{"compound": "monoclinic In6Se7", "space_group": "P2_1/m", "system": "under uniaxial strain of +0.8% in the [010] direction", "method": "r2SCAN meta-GGA", "lattice constant a [Å]": 9.513, "lattice constant b [Å]": 4.129, "lattice constant c [Å]": 17.86, "density [g/cm³]": 5.988, "mean distance to the nearest neighbour [Å]": 2.726, "shortest distance from Se to its first shell of neighbours [Å]": 2.652, "measured": "In6Se7 (P21/m): a = 9.433, b = 4.068 Å (300 K, powder X-ray diffraction, on the paper's own axes)"}